Simulation summary

Crystal, Space group, Method, Result, lab value
Cs2FeScO4, "C2, #5", r2SCAN+U, maximum on-site magnetic moment 3.70 μ_B; magnetization 0.00 T; E(lowest non-FM order) − E(FM) -248 meV per magnetic atom, -
CoMn2WO6, "R3, #146", r2SCAN+U, maximum on-site magnetic moment 4.17 μ_B; magnetization 0.00 T; E(lowest non-FM order) − E(FM) -27.5 meV per magnetic atom, -
RbWF6, "R-3m, #166", DFT-PBE, maximum on-site magnetic moment 0.43 μ_B; magnetization 0.08 T; E(lowest non-FM order) − E(FM) 0.0 meV per magnetic atom, -
Li2FeSiO4, "P4/nmm, #129", r2SCAN+U, maximum on-site magnetic moment 3.43 μ_B; magnetization 0.00 T; E(lowest non-FM order) − E(FM) -13.1 meV per magnetic atom, -
FeMoO3(AsO4), "R3, #146", DFT-r2SCAN, maximum on-site magnetic moment 3.89 μ_B; magnetization 0.00 T; E(lowest non-FM order) − E(FM) -13 meV per magnetic atom, -
hexagonal U3O8, -, r2SCAN+rVV10, maximum on-site magnetic moment 0.61 μ_B; magnetization 0.00 T; absolute DOS spin polarization at EF 0.0 %; E(lowest non-FM order) − E(FM) -4 meV per magnetic atom, -
Ba2TiVO6, I4mm, DFT-r2SCAN, maximum on-site magnetic moment 0.69 μ_B; magnetization 0.00 T; E(lowest non-FM order) − E(FM) -25 meV per magnetic atom, -
FeVO4, "P3121, #152", DFT-r2SCAN, maximum on-site magnetic moment 3.65 μ_B; magnetization 0.00 T; E(lowest non-FM order) − E(FM) -33 meV per magnetic atom, "FeVO4 (P-1): ordered moment = 4.51 μB (for Fe, the largest of three sites, along the ellipse's major axis, at 2 K, by neutron diffraction)"
LiMnGeF7, "P-3, #147", r2SCAN+rVV10, maximum on-site magnetic moment 4.25 μ_B; magnetization 0.00 T; E(lowest non-FM order) − E(FM) -40 meV per magnetic atom, -
Mn2Ni2IrGa5, "P4/mmm, #123", DFT-r2SCAN, maximum on-site magnetic moment 3.31 μ_B; magnetization 0.00 T; absolute DOS spin polarization at EF 0.0 %; E(lowest non-FM order) − E(FM) -2 meV per magnetic atom, -
Fe3Sn, "Pm-3m, #221", DFT-PBE, maximum on-site magnetic moment 2.41 μ_B; magnetization 1.47 T; absolute DOS spin polarization at EF 12 %; E(lowest non-FM order) − E(FM) 116 meV per magnetic atom, "Fe3Sn (P63/mmc): ordered moment = 2.2 μB (for Fe, saturation magnetisation), saturation magnetisation = 1.48 T (300 K)"
NiAs-type MnSb, P63/mmc, DFT-PBE, maximum on-site magnetic moment 3.24 μ_B; magnetization 0.91 T; absolute DOS spin polarization at EF 0.0 %; E(lowest non-FM order) − E(FM) 20 meV per magnetic atom, "ordered moment = 3.3 μB (NiAs type, powder, for Mn, 293 K, magnetic form factor extrapolated to zero scattering vector, neutron diffraction), saturation magnetisation = 0.892 T (298 K)"
Cs2AgCrCl6, "P-3m1, #164", r2SCAN+rVV10, maximum on-site magnetic moment 2.72 μ_B; magnetization 0.00 T; E(lowest non-FM order) − E(FM) -1 meV per magnetic atom, -
LiCoH3, "Pm-3m, #221", DFT-r2SCAN, maximum on-site magnetic moment 0.89 μ_B; magnetization 0.35 T; absolute DOS spin polarization at EF 100 %, -
LiSr2NiH6, "Fm-3m, #225", DFT-r2SCAN, maximum on-site magnetic moment 0.63 μ_B; magnetization 0.00 T; absolute DOS spin polarization at EF 0.0 %; E(lowest non-FM order) − E(FM) -6 meV per magnetic atom, -
MnPtCl6, "R-3, #148", DFT-r2SCAN, maximum on-site magnetic moment 4.36 μ_B; magnetization 0.00 T; E(lowest non-FM order) − E(FM) -10.8 meV per magnetic atom, -